Simulation summary

With MACE-MPA-0 (machine-learned potential), we obtain for GeSb2Se4 in I-4m2 a formation energy of -0.16 eV per atom. Calculations on LiPtInGa in F-43m, No. 216 (at the lattice parameters of LiPtAgGa) with GGA-PBE yield an electronic density of states near the Fermi level (within about 0.2 eV) of 0.231 states/eV per atom and an average Fermi velocity of 10.79 10⁵ m/s. Calculations on InAlO3 in R3c, No. 161 with HSE06@PBE yield a calculated minimum direct band gap of 4.037 eV. Calculations on Li2CdGe in P-6m2, No. 187 with r2SCAN meta-GGA yield a theoretical density of 4.425 g/cm^3, an average nearest-neighbor distance of 2.489 Å, a cell length a of 4.232 Å, a unit-cell parameter c of 4.814 Å and an average Ge-site bond length (6 nearest neighbors) of 2.691 Å. Calculations on a sheet of VS2 (on the lattice of NbS2) with BLYP yield a largest on-site spin moment of 0.869 μ_B. With GGA-PBE, we obtain for PdNi2 in P-3m1, No. 164 ([0001] axis strained uniaxially by +2%) a magnetic moment per atom of 0.54 μ_B/atom. With GGA-PBE, we obtain for Li2TaNbO6 in C2, No. 5 (under biaxial strain of -1.5% in the (001) plane) a calculated energy band gap of 3.71 eV. Calculations on Sc4C3N in Pm-3m with MACE-MPA-0 (machine-learned potential) (remark: without LO-TO splitting) yield a highest Γ-point phonon frequency of 503 1/cm. Calculations on a sheet of WAsBr with rev-vdW-DF2 (remark: without LO-TO splitting) yield a highest Γ-point phonon frequency of 273 1/cm. Calculations on PtAuAg2Zn4 in Pmmm, No. 47 (at the lattice parameters of PtAuCu2Zn4) with GGA-PBEsol yield an electronic density of states near the Fermi level (within about 0.2 eV) of 0.284 states/eV per atom. Experimentally, Cu2Se (F-43m) has a volume of 16.60 Å³/atom (diffraction). With DFT-LDA, we obtain for dicopper selenide (Cu2Se) in Pn-3m, No. 224 a cell volume per atom of 22.0 Å3/atom. With GGA-PBEsol, we obtain for Cu2SeTe in P-6m2 an electronic density of states near the Fermi level (within about 0.2 eV) of 0.511 states/eV per atom and an average Fermi velocity of 6.954 10⁵ m/s. With GGA-PBE, we obtain for RbZn2BO3Br2 in R32 a me* of 0.44 m_0. With SCAN, we obtain for Sc4InN5 in R-3m a hole effective mass mh* harmonically averaged over directions of 0.398 m_0. Calculations on TlGaAlSb3 in P3m1, No. 156 with PBE+D3(BJ) (remark: doubtful: it includes the strain energy of another functional's geometry) yield a formation energy of 0.03 eV per atom. Calculations on ZnBiAlS4 in I-4, No. 82 with GGA-PBE yield a calculated minimum direct band gap of 1.908 eV. In the lab, Ni (Fm-3m) shows a C12 of 153 GPa (fcc, 300 K), a C44 of 124.2 GPa (single crystal, 300 K) and an ordered moment of 0.6 μB (for Ni, reduced to saturation at 0 K). With DFT-LDA, we obtain for fcc nickel a single-crystal elastic constant C12 of 215.0 GPa, a single-crystal elastic constant C44 of 159.9 GPa and a largest on-site spin moment of 0.589 μ_B. Calculations on FePtNi in P3m1, No. 156 (+1.6% biaxial strain parallel to (11-20), zero out-of-plane strain) with EAM (force field) yield a strain energy of 6.842 meV/atom and an average in-plane normal stress (+ tensile, − compressive) of 5.472 GPa. Calculations on WMo2VTeO7 in Cm, No. 8 with PBE+D3(BJ) yield an electronic density of states near the Fermi level (within about 0.4 eV) of 0.174 states/eV per atom. Calculations on strontium titanium trioxide (SrTiO3) in R3m, No. 160 (under biaxial strain of +0.75% in the (11-20) plane) with rev-vdW-DF2 yield a strain energy of 1.297 meV/atom and an average in-plane normal stress (+ tensile, − compressive) of 2.239 GPa. In the lab, unstrained SiO2 (C2221) shows a volume of 15.08 Å³/atom (diffraction). Calculations on orthorhombic tridymite (SiO2) in C2221 (+4.5% uniaxial strain along [010]) with revPBE+D3(BJ) yield a cell volume per atom of 13.4 Å3/atom. Calculations on NbMoSe2Te2 in P-6m2, No. 187 (at p = 3 GPa) with DFT-LDA (remark: doubtful: the average over energy may be far from the value at the Fermi level itself, and can even change the other way) yield an electronic density of states near the Fermi level (within about 0.2 eV) of 0.809 states/eV per atom. With MACE-MPA-0 (machine-learned potential), we obtain for Ti4CN3 in C2/m, No. 12 (under biaxial strain of -1% in the (010) plane) a cell volume per atom of 9.5 Å3/atom. With r2SCAN meta-GGA, we obtain for Ta2VC3 in I4/mmm, No. 139 (under biaxial strain of +1.5% in the (001) plane) a cell length a of 3.145 Å, a unit-cell parameter c of 13.14 Å, a theoretical density of 11.47 g/cm^3, an average nearest-neighbor distance of 2.135 Å, a shortest bond length from C to its first coordination sphere of 2.109 Å and a longest C–X distance (X = first-shell neighbor) of 2.300 Å.